SrMnO3 (strontium manganite) in Pm-3m was studied in PBEsol (remark: not the ground state), where its computed band gap equals 0.00 eV. Experiment gives SrMnO3 (4H hexagonal perovskite, P63/mmc) a band gap of 2.5 eV (film, UV-Vis transmission).
Fe3O4 (iron(II,III) oxide) in F-43m was studied in HSEsol, where its computed band gap equals 0.00 eV.
LiAgCl2 in R-3m was studied in PBEsol, where its computed band gap equals 2.44 eV.
InGa2P3 in Cm was studied in r2SCAN, where its computed band gap equals 1.51 eV.
KMnH3 in Pm-3m (spins alternating (110) planes) was studied in PBE (remark: doubtful: the gap is so narrow that the bands may be crossed or inverted), where its computed band gap equals 0.11 eV.
alpha-silicon nitride in P31c (ε_biax = +3% in the (0001) plane) was studied in r2SCAN, where its computed band gap equals 4.64 eV. Experiment gives unstrained Si3N4 (P31c) an optical gap of 5.6 eV (powder, diffuse reflectance edge).
InGa7P5As3 in Cm was studied in HSE06@PBE, where its computed band gap equals 1.56 eV.
MgZnO2 in P4/mmm was studied in AM05, where its computed band gap equals 1.50 eV. Measurements on Mg0.5Zn0.5O (alloy) find a band gap of 4.5 eV (film).
Ge4S2SeTe in Pm (ε_biax = +2% in the (001) plane) was studied in PBE0@PBE, where its computed band gap equals 1.88 eV.
Cd2SnSe2Te in P3m1 (pressure: 1.5 GPa) was studied in WC, where its computed band gap equals 0.00 eV.
PdCo2NiSi8 in C2/m was studied in PBEsol, where its computed band gap equals 0.00 eV.
Within HSE06@PBE, In3GaP3As in Pmm2 (ε_biax = +1.2% in the (001) plane) is found to have a computed band gap of 1.13 eV.
Ba3ReH7 in P6_3/mmc was studied in WC, where its computed band gap equals 0.38 eV.
full-Heusler Co2FeAl (+1.5% strain along the [001] axis, no transverse cell relaxation) was studied in vdW-DF-cx, where its computed band gap equals 0.00 eV.
Within LDA, LiAgS2 in Pnnm (-0.75% strain applied along the [001] axis) is found to have a computed band gap of 0.32 eV.
An isolated sheet of WMoS4 was studied in PW91, where its computed band gap equals 1.71 eV.
Y2PF3 in Cmmm (pressure: 2 GPa) was studied in PBEsol, where its computed band gap equals 0.83 eV.
HfZrGe2O8 in I-4 was studied in HSE06@PBE, where its computed band gap equals 6.10 eV.
CaMnTe2 in C2/m (-2.25% strain along the [010] axis, no transverse cell relaxation) was studied in revPBE, where its computed band gap equals 0.72 eV.
GeSi2O6 in C222 (+1.6% uniaxial strain along [001], other dimensions held) was studied in HSE06@PBE, where its computed band gap equals 6.23 eV.
antifluorite dirhodium phosphide was studied in PBEsol, where its computed band gap equals 0.00 eV. In the lab, it shows a band gap of 0 eV (C1, a metal, no gap).
CaMgNH in I-4m2 (on the lattice of CaMgNF) was studied in PBE+rVV10L, where its computed band gap equals 1.35 eV.
Within PBE+D3(BJ), GaAlN2 in P3m1 (+2% equibiaxial strain in (0001), other strain components zero) is found to have a computed band gap of 2.63 eV.
Within PBEsol, Co3O4 in Fd-3m is found to have a computed band gap of 0.18 eV.
Within r2SCAN, Li8WO6 in R-3 (ε_biax = +3% in the (0001) plane) is found to have a computed band gap of 0.00 eV.
Within HSE06, K2ZrO3 (potassium zirconate) in Pnma ([001]–[010] shear strain: +6.75%) is found to have a computed band gap of 5.25 eV.
An isolated sheet of ZrSSe was studied in HSE06@PBE, where its computed band gap equals 1.64 eV.
SiC (silicon carbide) in P3m1 (+2.4% equibiaxial strain in (10-10), other strain components zero) was studied in HSE06@PBE, where its computed band gap equals 2.46 eV. Measurements on unstrained SiC (6H, P63mc) find a band gap of 2.9 eV.
Within HSE06@PBE, Ge5SiN8 in Pm is found to have a computed band gap of 3.74 eV.
Within HSEsol, MnTe in P63/mmc (-1% uniaxial strain along [11-20]) (remark: not the ground state) is found to have a computed band gap of 0.00 eV. Experiment gives MnTe (P63/mmc) a band gap of 1.3 eV (roughly, an indirect gap, at liquid-helium temperature, on a bulk sample).
Li6NBr3 in I4/m was studied in HSE06@PBE, where its computed band gap equals 3.36 eV.
PbCd4S4Se in I-4m2 was studied in HSEsol, where its computed band gap equals 1.84 eV.